Task: estimate the r2SCAN meta-GGA result for potassium sodium plutonium oxide (K3NaPu2O6) (C2/m).
Answer: hole mass (along b) 1.0 m_e, hole mass (at 4° from a) 5.0 m_e and hole mass (at 4° from the normal to the ab plane) 41 m_e

Task: estimate the r2SCAN+U result for cerium indium gallium chloride (CeIn2GaCl6) (P21/c).
Answer: electrons per atom (filled shells, Ce 5d) 1.5, electrons per atom (filled shells, Ce 4f) 1.2, band centre from the valence band top (filled shells, Ce 4f) -0.18 eV, electrons per atom (filled shells, In 5s) 1.9, band centre from the valence band top (filled shells, In 5s) -2.44 eV and electrons per atom (filled shells, In 5p) 0.7

Task: estimate the r2SCAN+rVV10 result for Sn2SbCl7 (C2/c).
Answer: mean Bader charge (Sn) 1.30 e, mean Bader charge (Sb) 1.70 e and mean Bader charge (Cl) -0.61 e

Experiment gives BaZn2As2 (I4/mmm) a band gap of 0.23 eV (tetragonal ThCr2Si2-type (beta), ceramic, four-probe dc conductivity).
Task: estimate the HSE06 hybrid DFT result for ThCr2Si2-type BaZn2As2.
Answer: calculated least direct gap 0.82 eV, calculated band gap with spin-orbit coupling 0.27 eV and calculated least direct gap with spin-orbit coupling 0.76 eV

Task: estimate the HSE06 hybrid DFT result for silver copper fluoride (AgCuF3) (P21/c).
Answer: calculated band gap 3.3 eV

Q: What does r2SCAN meta-GGA give for intermetallic ScHfGa2 (P4/mmm)?
A: The states at the Fermi level is 0.63 per eV per atom.

Task: estimate the r2SCAN+U result for potassium barium vanadium fluoride (KBa2V2F11) (C2/m).
Answer: electron effective mass 25.00 electron masses

Task: estimate the r2SCAN meta-GGA result for YPaGe2O8 (I-4m2).
Answer: formation energy -2.9 eV per atom

Q: What does HSE06 hybrid DFT give for rubidium uranium oxide (Rb3U2O7) (Cmcm)?
A: The sizes of the largest moments within atomic spheres (U) is 0.82 μB.

Q: What does HSE06 hybrid DFT give for CuMgZnF6 (P42nm)?
A: The sizes of the largest moments within atomic spheres (Cu) is 0.85 μB.

Task: estimate the r2SCAN meta-GGA result for intermetallic YRuIn (P-62m).
Answer: reflectance (450 nm) 55 %, reflectance (550 nm) 61 %, reflectance (633 nm) 61 % and reflectance (650 nm) 61 %

Task: estimate the r2SCAN meta-GGA result for scandium iron carbide (Sc3FeC4) (Immm).
Answer: largest spin moment within a sphere 2.11 μB

Q: What does r2SCAN meta-GGA give for intermetallic Ca3Mg4Rh4 (Immm)?
A: The unscreened plasma energy of free electrons is 3.47 eV, the least unscreened plasma energy over polarisations is 2.94 eV, the lowest plasmon is 7.52 eV, the plasmonic quality −ε1/ε2 at 633 nm is 0.24, the sunlight absorbed by an opaque piece is 39 % and the daylight through a 10 nm film is 28 %.

Q: What does r2SCAN meta-GGA give for intermetallic Er6Ni2Sn (Immm)?
A: The electrons per atom (filled shells, Er 5d) is 2.1, the band centre from the Fermi level (filled shells, Er 5d) is -1.74 eV, the electrons per atom (filled shells, Ni 3d) is 8.8, the band centre from the Fermi level (filled shells, Ni 3d) is -2.19 eV, the electrons per atom (filled shells, Sn 5s) is 1.3 and the band centre from the Fermi level (filled shells, Sn 5s) is -7.90 eV.

Task: estimate the r2SCAN meta-GGA result for intermetallic SrMgPd2In4 (Amm2).
Answer: plasma frequency 4.57 eV, rms Fermi velocity 7.72 ×10⁵ m/s, resistivity times mean free path 19.3 ×10⁻¹⁶ Ω m², lowest plasma frequency 4.06 eV, highest plasma frequency 5.06 eV and resistivity times mean free path along best axis 15.9 ×10⁻¹⁶ Ω m²

Task: estimate the r2SCAN+rVV10 result for cesium lithium tin telluride (CsLiSnTe2) (C2/m).
Answer: electrons per atom (filled shells, Cs 5p) 6.0, band centre from the valence band top (filled shells, Cs 5p) -8.85 eV, electrons per atom (filled shells, Sn 5s) 1.8, band centre from the valence band top (filled shells, Sn 5s) -5.99 eV, electrons per atom (filled shells, Sn 5p) 2.1 and electrons per atom (filled shells, Te 5s) 1.8

Task: estimate the r2SCAN meta-GGA result for niobium manganese boride (Nb2Mn21B6) (Fm-3m).
Answer: volume 11 Å³ per atom

Task: estimate the r2SCAN meta-GGA result for ScHf2Al2 (P4/mbm).
Answer: quadrupole coupling size (Hf) 2127 MHz, highest NQR line (Hf) 448 MHz, field gradient Vzz (Al) 1.93 ×10²¹ V/m², field gradient's asymmetry (Al) 0.04, quadrupole coupling size (Al) 6.85 MHz and highest NQR line (Al) 2.06 MHz

Q: What does r2SCAN meta-GGA give for hafnium niobium nitride (Hf2NbN3) (C2/m)?
A: The formation energy is -1.7 eV per atom.

Task: estimate the r2SCAN meta-GGA result for wurtzite-derived CdGeN2.
Answer: bulk over shear modulus 2.15, longitudinal sound speed 6.25 km/s, transverse sound speed 3.35 km/s, mean sound speed 3.74 km/s, Debye temperature 472 K and minimum lattice thermal conductivity 1.3 W/(m K)

Task: estimate the r2SCAN meta-GGA result for scandium cobalt iridium boride (ScCoIr2B) (P4/mmm).
Answer: states at the Fermi level per eV per atom of its element (Sc 3d) 0.088, states at the Fermi level per eV per atom of its element (Co 3d) 0.62, states at the Fermi level per eV per atom of its element (Ir 5d) 0.21 and states at the Fermi level per eV per atom of its element (B 2p) 0.14

Q: What does r2SCAN meta-GGA give for barium uranium nickel arsenide (BaUNi2As2) (P-3m1)?
A: The formation energy is -0.9 eV per atom.

Task: estimate the r2SCAN+rVV10 result for RbSnSbI6 (P312).
Answer: band centre from the valence band top (filled shells, Sb 5s) -8.28 eV, electrons per atom (filled shells, Sb 5p) 2.4, electrons per atom (filled shells, I 5p) 5.3 and band centre from the valence band top (filled shells, I 5p) -1.75 eV

Task: estimate the r2SCAN+rVV10 result for Tl4Sn5Sb8Se24 (C2/m).
Answer: mean Bader charge (Tl) 0.59 e, mean Bader charge (Sn) 1.34 e, mean Bader charge (Sb) 1.02 e and mean Bader charge (Se) -0.72 e